According to MEAM (force field), MnFeCo2 in P2/m (uniaxial [100] strain of +2%) has a volume of 11.5 Å³/atom.

According to PET-MAD-S 1.6 (machine-learned potential), Na3CuI4 in R-3m has a volume of 30.1 Å³/atom.

At the SevenNet-l3i5+D3(BJ) (machine-learned potential) level, GdOBr in P4/nmm shows a volume of 20.2 Å³/atom.

According to r2SCAN, Al2O3 in Pna21 (-1.2% biaxial strain in the (010) plane) has a volume of 8.8 Å³/atom. Experiment gives unstrained Al2O3 (Pna21) a volume of 8.97 Å³/atom (diffraction).

At the PBE+D3(BJ) level, Sn2Re2S7Se in P3m1 shows a volume of 19.9 Å³/atom.

According to PBEsol, Al2SnO5 in Cmcm (ε_biax = +1.6% in the (001) plane) has a volume of 11.2 Å³/atom.

At the PET-OMat-S (machine-learned potential) level, Fe5ZnO8 in F-43m (-1.2% uniaxial strain along [110]) shows a volume of 11.2 Å³/atom.

At the PBE level, Ti6GaBSb in P-6 (at 8 GPa) shows a volume of 15.2 Å³/atom.

At the MACE-MPA-0 (machine-learned potential) level, TaSiC2 in P63mc (uniaxial [1-100] strain of +1.5%) shows a volume of 12.5 Å³/atom.

According to PET-OMat-S (machine-learned potential), AgCrS2 in R3m has a volume of 18.5 Å³/atom. In experiments on AgCrS2 (R3m), the volume is 18.11 Å³/atom (diffraction).

At the PBE+D3(BJ) level, Al3PAs2 in P3m1 shows a volume of 21.9 Å³/atom.

According to PBEsol, FePdB2 in Pmc21 has a volume of 8.9 Å³/atom.

At the r2SCAN level, WMo2 in P-3m1 shows a volume of 15.7 Å³/atom.

According to PW91, CO2 in C2 has a volume of 9.3 Å³/atom. When CO2 (Pa-3) is measured, the volume is 14.82 Å³/atom (150 K, diffraction).

At the EAM (force field) level, Co2PdPtCu4 in P4mm shows a volume of 12.4 Å³/atom.

At the r2SCAN level, BaSrHfTiO6 in P4/nmm shows a volume of 13.4 Å³/atom.

At the PBE level, LaAl4 in I4/mmm shows a volume of 21.3 Å³/atom.

At the CHGNet 0.3.0 (machine-learned potential) level, Cd2Mg2S3Te in Pmmm (pressurized to 2 GPa) shows a volume of 21.2 Å³/atom.

At the MACE-MPA-0 (machine-learned potential) level, TaNb3C4 in C2/m shows a volume of 11.4 Å³/atom.

At the rev-vdW-DF2 level, Ge4SSe7 in Pm shows a volume of 23.0 Å³/atom.

According to PBE, Ca2ZrTiO6 in I4/m has a volume of 12.5 Å³/atom.

According to PBE, GaSe in P63/mmc has a volume of 21.6 Å³/atom. Experimentally, GaSe (P-6m2) has a volume of 24.14 Å³/atom (diffraction).

At the PET-OMat-S (machine-learned potential) level, MnFe3PdNi3 in P4mm shows a volume of 12.1 Å³/atom.

According to rev-vdW-DF2, W2SSe3 in P-3m1 (P-3m1 ordering, 20% unlike pairs) has a volume of 20.2 Å³/atom.

According to PET-OMAD-S (machine-learned potential), Ta3NbO10 in Pm (ε_biax = +4.5% in the (100) plane) has a volume of 14.6 Å³/atom.

According to PBE+U, Rb4MgFe3F12 in C222 has a volume of 15.0 Å³/atom.

At the rigid-ion Morse (force field) level, ZrGeSi2O8 in Imm2 shows a volume of 9.8 Å³/atom.

According to PBE, α-CaF2 (ε_biax = +1% in the (001) plane) has a volume of 14.1 Å³/atom. In experiments on unstrained CaF2 (Fm-3m), the volume is 13.59 Å³/atom (diffraction).

At the LDA level, B2 AlRu (uniaxial [111] strain of -2%) shows a volume of 12.8 Å³/atom. Measurements on unstrained AlRu (Pm-3m) find a volume of 13.39 Å³/atom (diffraction).

According to MACE-MPA-0 (machine-learned potential), TmFe2In in Fm-3m has a volume of 17.8 Å³/atom.

At the SevenNet-l3i5 (machine-learned potential) level, Au2SrSnO4 in P-3m1 (ε_biax = +1.2% in the (10-10) plane) shows a volume of 18.0 Å³/atom.

At the PBEsol level, SnGeSiO6 in P2 shows a volume of 17.3 Å³/atom.